According to PBEsol, cubic Na$_3$Bi has a volume of 27.4 Å³ per atom.

At the PBE+D3(BJ) level, WTe2 [Pmn21] (-1% uniaxial strain along [010]) shows a longest distance from W to its first shell of neighbours of 2.822 Å and a mean transverse strain of 0.354 %.

At the PBEsol level, fluorite-type CoSi$_2$ [Fm$\bar{3}$m] (-1% biaxial strain in the (111) plane) shows a volume of 12.3 Å³ per atom. In the lab, unstrained CoSi2 (Fm-3m) shows a volume of 12.87 Å³/atom (diffraction).

According to optB88-vdW, TaWS$_4$ [P$\bar{6}$m2] (-0.5% biaxial strain in the (0001) plane) has a volume of 18.9 Å³ per atom.